Simulation summary

At the HISS level, a La dopant on a Ba site (site 2 of 2) in 9R-barium ruthenate (1 in every 6 substituted) (remark: doubtful: the run may have ended in a false, metastable or unconverged electronic or spin state) shows a density of states within about 0.4 eV of the Fermi level of 0.117 states/eV per atom.
At the HISS level, ZnSnO3 in Pnc2 shows a calculated smallest direct gap of 3.943 eV. When ZnSnO3 (R-3) is measured, the band gap is 3.7 eV (powder, optical absorption).
At the r2SCAN level, a Ge dopant on a Ga site in GaCu$_{2}$RuSc$_{4}$ in R$\bar{3}$m, No. 166 (1 in every 4 substituted) shows a substitution energy of -0.40 eV.
According to r2SCAN, a neutral Ba vacancy (site 2 of 3) in Ba4Bi2O in P21/m (28-atom cell) (remark: doubtful: the cell, or its vacuum, may be too small for this result) has a mean outward shift of the defect site's first shell of neighbours of 0.145 Å and a largest shift of a host atom of 0.960 Å.
According to PBEsol, a neutral Ta vacancy defect (site 3 of 5) in ordered Ta$_{0.875}$Nb$_{0.125}$C in P2/m, No. 10 (32-atom cell, μ$_{i}$ = μ$_{i}$(pure element)) has a defect formation energy of 4.85 eV.
At the r2SCAN level, Al$_{2}$Ir$_{2}$La in P4/nmm, No. 129 shows a density of states within about 0.2 eV of the Fermi level of 0.442 states/eV per atom.
At the r2SCAN level, Ir$_{3}$CoMo$_{12}$ in Fm$\bar{3}$, No. 202 shows a density of 12.21 g/cm³, a mean distance to the nearest neighbour of 2.531 Å, a lattice constant a of 9.905 Å, a mean distance from Ir to its 12 nearest neighbours of 2.781 Å and a mean distance from Co to its 12 nearest neighbours of 2.732 Å.
At the r2SCAN level, Ga substituting for Al in Y4AlS3 in Cmmm (1 in 4) shows a lattice constant a of 8.148 Å, a lattice constant b of 11.38 Å, a lattice constant c of 3.906 Å, a mean distance from the doped site to its 6 nearest neighbours of 2.826 Å and a change in volume per atom of -0.306 %.